When La2SSe2 (P-6m2) is calculated with PBE+D4, the lowest optical phonon at the zone centre (negative if imaginary) is -76.11 cm⁻¹.
We ran GW (G0W0@PBEsol) on AlGaO3 (R3m) (uniaxial strain ∥ [1-100]: -3%) and found that its theoretical band gap is 4.00 eV. Experiment gives AlGaO3 (alloy, R-3c) a band gap of 6.45 eV (film, XPS energy-loss onset).
When a two-dimensional structure of ZnCdF4 is calculated with HSE06, the theoretical band gap is 6.31 eV.
When AlSc3N4 (Pmmm) (under biaxial strain of +1.5% in the (100) plane) is calculated with GW (G0W0@PBEsol), the theoretical smallest direct gap is 1.315 eV.
When SnSi5Ge6 (P3m1) is calculated with GFN1-xTB (tight binding), the elastic constant C44 is 29.53 GPa.
When AlPtW6 (P-4m2) is calculated with PBEsol, the density of states within about 0.4 eV of the Fermi level is 0.651 states/eV per atom.
When Sn4SeTe3 (P4/mmm) (-4.5% biaxial strain parallel to (001), zero out-of-plane strain) is calculated with PET-OMat-S (machine-learned potential) (remark: without LO-TO splitting), the highest zone-center phonon is 106 cm-1.
When B2 MnNi (Pm-3m) (-4.5% [111] uniaxial strain, lateral dimensions fixed) is calculated with revPBE, the density of states within about 0.2 eV of the Fermi level is 0.745 states/eV per atom, the mean Fermi velocity is 3.494 10⁵ m/s, the spin polarisation near the Fermi level is -60.07 %, the largest spin moment on one atom is 3.517 μB, the energy relative to the unstrained cell is 25.16 meV/atom and the uniaxial stress, positive in tension is -14.71 GPa.
We ran SevenNet-0+D3(BJ) (machine-learned potential) on AlInO3 (C2/m) and found that its volume is 11.1 Å³/atom.
We ran LAK on Ga3As2Sb (Cm) (remark: doubtful: it includes the strain energy of another functional's geometry) and found that its formation energy is -0.37 eV/atom.
We ran PBE on 2H-GaSb and found that its lattice constant a is 4.379 Å, its lattice constant c is 7.219 Å, its density is 5.305 g/cm³ and its mean distance to the nearest neighbour is 2.687 Å. In the lab, GaSb (F-43m) shows a density of 5.61 g/cm³ (300 K).
When SnSi4C5 (I-4m2) (+5.4% shear, axes [100] and [001]) is calculated with GFN1-xTB (tight binding), the electron effective mass is 0.47 m_e.